Al2As2InP (I-4m2, #119)
functional: PET-MAD-S 1.6 (machine-learned potential)
remark: without LO-TO splitting
top zone-centre optical mode: 402 cm⁻¹

Br2Se2Zr (C2/m, #12)
functional: r2SCAN+D3(BJ)
remark: without LO-TO splitting
top zone-centre optical mode: 322 cm⁻¹

rhombohedral Bi (R-3m), +1.6% biaxial strain in the (11-20) plane
functional: DFT (PBEsol)
density of states within about 0.2 eV of the Fermi energy: 0.102 states/eV per atom
ΔE vs. the undeformed cell: 3.473 meV/atom
average in-plane stress (tensile positive): 0.983 GPa

ClCsHORb (P1, #1), ε_biax = +0.75% in the (001) plane
functional: r2SCAN meta-GGA
calculated energy gap: 3.75 eV

As3BiIn4 (P-43m, #215)
functional: r2SCAN meta-GGA
ΔHf: -0.28 eV per atom

ordered Si0.5Sn0.25Ge0.25 (Cc, #9), uniaxial strain ∥ [001]: -1%
functional: GFN1-xTB (tight binding)
remark: without LO-TO splitting
top zone-centre optical mode: 482 cm⁻¹

AgBr3Pb (Pm, #6)
functional: HSE06+BSE
index of refraction n at a wavelength of 589 nm accounting for electron-hole attraction: 2.381

VPd (Pmma)
functional: r2SCAN meta-GGA
remark: without LO-TO splitting
top zone-centre optical mode: 239 cm⁻¹

AlCd2In3Y6 (I4mm, #107)
functional: DFT-LDA
remark: doubtful: it includes the strain energy of another functional's geometry
ΔHf: -0.49 eV per atom

cubic TiS2 (Fd-3m), +2.25% shear strain between [110] and [001]
functional: DFT (PBEsol)
lowest optical-branch frequency at the BZ center (negative for an imaginary mode): 69.18 cm⁻¹

ordered Sn0.5Ge2.5N4 (Pm, #6)
functional: DFT (PBEsol)
remark: doubtful
hole effective mass (harmonic mean over directions): 4.354 mₑ

ordered ZnS0.6Te0.4 (C2, #5), uniaxial strain ∥ [010]: -3%
functional: r2SCAN meta-GGA
remark: without LO-TO splitting
top zone-centre optical mode: 311 cm⁻¹

C3Ge7 (Imm2, #44)
functional: r2SCAN meta-GGA
remark: without LO-TO splitting
top zone-centre optical mode: 617 cm⁻¹

S4Te2Zr3 (P-3m1, #164)
functional: DFT-LDA
average volume per atom: 23.4 Å^3/atom

Y6BiO12 (R-3), -2.4% uniaxial strain along [0001]
functional: DFT (PBEsol)
density of states within about 0.4 eV of the Fermi energy: 0.573 states/eV per atom
ΔE vs. the undeformed cell: 5.201 meV/atom
longitudinal stress in uniaxial tension (+) or compression (−): -5.078 GPa

Cd3Ga2 (P-3m1, #164)
functional: r2SCAN meta-GGA
average volume per atom: 22.2 Å^3/atom

beta-Ga2O3 (C2/m)
functional: DD-r2SCANH
calculated energy gap: 5.50 eV
expt.: band gap = 4.7 eV (beta (monoclinic), XPS O 1s energy loss)

Ba3O8Sb2 (R-3m, #166), ε_biax = +2.4% in the (0001) plane
functional: HSE06 hybrid DFT
lowest optical-branch frequency at the BZ center (negative for an imaginary mode): -53.83 cm⁻¹

ZnO2 (Pa-3)
functional: HSE06 hybrid DFT
calculated energy gap: 4.51 eV
expt.: ZnO2 (Pa-3): band gap = 4.5 eV (nanostructure, optical measurement)

CdPb2S3 (Immm, #71)
functional: optB88-vdW
remark: without LO-TO splitting
top zone-centre optical mode: 223 cm⁻¹

Cd3Mg2SeTe4 (R3m)
functional: PET-OMat-S (machine-learned potential)
lowest optical-branch frequency at the BZ center (negative for an imaginary mode): 19.08 cm⁻¹
average lattice thermal conductivity at 300 K: 4.143 W/mK
lattice contribution to the thermal conductivity normal to the c axis at 300 K: 4.400 W/mK
mean κ_lat of the monoisotopic crystal at T = 300 K: 4.229 W/mK

CuZn3 (I4/mmm, #139)
functional: r2SCAN+SOC
average volume per atom: 13.1 Å^3/atom

SnTi2Zn (I4/mmm, #139)
functional: HSE06 hybrid DFT
remark: without LO-TO splitting
top zone-centre optical mode: 264 cm⁻¹

Ir2RuW (Amm2, #38)
functional: PBEsol+DMFT
largest long-lived d-shell local moment in the paramagnetic state: 0.000 μ_B
maximum equal-time d-shell moment: 1.525 μ_B
quasiparticle mass renormalisation: 1.053